Simulation summary

Within PET-MAD (on structures that it relaxed, not DFT), TiP(10-10) surface [P6$_3$/mmc] is found to have a dissociative adsorption barrier of gas-phase H$_2$ (MLIP, on MLIP-relaxed structures) of 0.53 eV and a ΔE‡(H$_2$* dissociation, MLIP//MLIP) of 0.67 eV.

Within PBE, Co$_3$BeSi$_2$ [P-3m1] is found to have a maximum atomic magnetic moment μ$_{max}$ of 0.49 Bohr magnetons, a μ$_{0M}$ of 0.26 T, a modulus of the electron spin polarization P(E$_F$) of 67 % and an energy of the lowest non-ferromagnetic order relative to the ferromagnetic state of 22 meV per magnetic atom.

Within r2SCAN+rVV10, MoH$_2$(0001) surface [P6$_3$mc] is found to have a specific surface energy of 1.6 J/m^2.

Within r²SCAN, LaCuOS [P4/nmm] is found to have a magnetization M of 0.0 μ_B/atom.

Within VASP (PBE), antimony in the (001) face of silicon with the hydrogen chemical potential set to Δμ = −0.28 eV is found to have a surface free energy of 0.538 J/m^2, a clearing chemical potential of -0.947 eV, a mean surface stress of 0.485 N/m, a separation from the nearest phase boundary of 0.16 eV and an E$_{seg}$ of -1.31 eV.

Within r2SCAN+rVV10, Na3TlI4 [Cmcm] is found to have a formation energy per atom of -1.3 eV per atom.

PtGa4 [P4/mmm] was studied in r²SCAN, where its cell volume per atom equals 19 Å³ per atom.

LaCu2P2 [I4/mmm] was studied in r²SCAN, where its formation energy per atom equals -0.8 eV per atom.

Within r2SCAN+rVV10, the (0001) surface of Rh2Pb3 [P-3m1] is found to have a specific surface energy of 0.6 J/m^2.

BCl3, 200 °C was studied in our DFT code (PBE-D3), where its energy change for the reaction on oxide equals -0.57 eV, its decimal logarithm of the selectivity in favour of oxide equals -3.52 and its log10 of the dose required to coat the hole (Pa·s) equals 1.38.

Within r2SCAN+rVV10, UNbO$_5$F [P-1] is found to have a formation energy per atom of -3.1 eV per atom.

Li4Re4O7SeF16 [Pm] was studied in r2SCAN+rVV10, where its magnetization M equals 0.0 μ_B/atom.

Within r2SCAN+rVV10, TlBF$_4$ [Pnma] is found to have a mass density of 5.47 g cm⁻³, a formation energy with respect to competing phases of -154 meV per atom and a crystal binding energy relative to isolated atoms of 4.88 eV per atom.

Within r²SCAN, BiCuO2 [C2/c] is found to have a r2SCAN electronic dielectric constant of 6.02.

SrCdAs$_2$O$_7$ [P-1] was studied in r²SCAN, where its magnetization M equals 0.0 μ_B/atom.

Within r²SCAN, KHf$_8$Os$_6$Au$_4$ [P4/mmm] is found to have a magnetization M of 0.0 μ_B/atom.

Within r²SCAN, Zr$_3$Al$_3$Si$_4$ [Cmmm] is found to have a magnetization M of 0.0 μ_B/atom.

Within r²SCAN, TmNi4Zn [F-43m] is found to have a formation energy per atom of -0.4 eV per atom.

Within r2SCAN+rVV10, HfGeS$_4$ [C2/m] is found to have a magnetization M of 0.0 μ_B/atom.

ScAlCO [R-3m] was studied in HSE06, where its cell volume per atom equals 12 Å³ per atom. In experiments on it, the volume is 11.55 Å³/atom (293 K, diffraction).

Within r2SCAN+rVV10, LaSBr [R-3m] is found to have a magnetization M of 0.0 μ_B/atom.

Within r²SCAN, HfCu$_4$Al$_8$ [I4/mmm] is found to have a magnetization M of 0.0 μ_B/atom.

AlB$_2$(0001) surface [P6/mmm] was studied in r²SCAN, where its dissociative adsorption barrier of gas-phase H$_2$ (r2SCAN) equals 0.31 eV, its r2SCAN transition-state energy for H$_2$ dissociation equals 0.31 eV and its r2SCAN dissociative adsorption energy of H$_2$ (adjacent fragments) equals -1.38 eV.

Within r²SCAN, SmIrSb [Pnma] is found to have a cell volume per atom of 22 Å³ per atom.

Within r²SCAN, Y3Nb2Si3 [P63/mcm] (remark: the magnetic order is undecided) is found to have a maximum atomic magnetic moment μ$_{max}$ of 0.03 Bohr magnetons, a μ$_{0M}$ of 0.02 T and a modulus of the electron spin polarization P(E$_F$) of 15 %.

Ga$_2$I$_3$ [P2$_1$/c] was studied in HSE06+D3, where its magnetization M equals 0.0 μ_B/atom.

Within HSE06+D3, PbBiO$_2$Br [Cmcm] is found to have a cell volume per atom of 20 Å³ per atom.

GaAs, doped with 10^18.45 cm⁻³ Zn, grown at 720 °C with anion share 0 and 10^−1 bar of hydrogen, annealed at 550 °C was studied in our DFT code (r2SCAN) (remark: an upper limit), where its log₁₀ of the concentration of compensating charges in cm⁻³ equals 12.

NdNi₂P₂ [I4/mmm, tetragonal] was studied in r²SCAN, where its mass density equals 7.27 g cm⁻³, its formation energy with respect to competing phases equals -8 meV per atom and its DOS at E$_F$ equals 0.34 per eV per atom.

TiTeSe [P3m1] was studied in optB86b-vdW, where its formation energy per atom equals -0.9 eV per atom.

Within r²SCAN, O$_{\mathrm{i}}$ in K$_2$VO$_2$(PO$_4$) [Cc] is found to have an E$_{bind}$ (single O interstitial) of -0.62 eV, a volume occupied by a single inserted O atom of 12.9 Å^3 and a change in total cell magnetisation on addition of one oxygen atom of 0.00 Bohr magnetons.

Within VASP (HSE06 single points, Freysoldt), 3-fold coordinated vacancy in 5.4-nm-thick HfO$_2$ on 3.3-nm-thick SiO$_2$ is found to have a binding energy of 0.000 eV, a memory window (MW) of 4.78 V, a base-10 logarithm of the retention time t$_{ret}$ in s of 7.62 and a log₁₀(t$_{erase}$/s) of 0.166.